compound  symmetry  system  functional  remark  V/N [A^3/atom]  expt.
cesium zinc arsenide CsZnAs  No. 12  -  PET-MAD-S 1.6 (machine-learned potential)  -  33  -
tin cadmium mercury sulfide SnCdHg3S5  No. 160  -  r²SCAN  -  27  -
CdZnBeS2Se  No. 4  -  HSE  -  20  -
ordered Cd0.6Hg0.4S  No. 160  -2% uniaxial strain along [0001]  PBEsol+D3  -  24  -
titanium silver germanide Ti6AgGe  No. 187  -  GGA-PBEsol  -  16  -
ordered In0.4Al0.6P  No. 119  at 2 GPa  PBE0  -  22  -
Al3TiRh4  P4/mmm  -  PET-OMAD-S (machine-learned potential)  -  13  -
magnesium zinc arsenide Mg2ZnAs2  No. 156  -1.5% biaxial strain in the (0001) plane  PET-MAD-S 1.6 (machine-learned potential)  -  20  -
YSr2SbO6  No. 12  -  GGA-PBEsol  -  14  -
Ga3AlBP5  R3m  -  PET-MAD-S 1.6+D3(BJ) (machine-learned potential)  -  18  -
hafnium niobium nitride HfNb2N3  No. 187  -  MS2  -  11  -
lead mercury sulfide Pb2HgS3  No. 63  -  GGA-PBEsol  -  24  -
ordered Ta0.5Nb0.5Si2  No. 8  -  r²SCAN  -  16  -
tungsten arsenide WAs2  No. 194  -  MACE-MPA-0 (machine-learned potential)  doubtful: it relaxed to a cell whose proportions differ from the given one's by over 8%  19  -
Ag2InGaSe4  I-4  -  WC  -  26  -
ordered WS1.5Te0.5  No. 156  +1% uniaxial strain along [11-20]  r²SCAN+D3(BJ)  -  20  -
La3Zn3SiGe2  R32  -  r²SCAN+SOC  -  23  -
intermetallic LaCu2Pt3  No. 65  -  MACE-MPA-0 (machine-learned potential)  -  18  -
silver indium tin antimonide Ag2InSnSb2  No. 160  -1.5% uniaxial strain along [0001]  GGA-PBEsol  -  25  -
Cu5Be3S6Se2  No. 156  -  GGA-PBEsol  -  16  -
tantalum vanadium cobalt antimonide TaVCo2Sb2  No. 115  -  HSE  -  17  -
BaSrAuGa  R3m  -  HSEsol  -  37  -
Rb3CsTeHI  No. 44  -  PET-MAD-S 1.6+D3(BJ) (machine-learned potential)  -  41  -
tungsten manganese oxide WMnO4  No. 65  -  PET-OMat-S (machine-learned potential)  doubtful: it relaxed to a cell whose proportions differ from the given one's by over 8%  11  WMnO4 (P2/c): volume 11.58 Å³/atom (diffraction)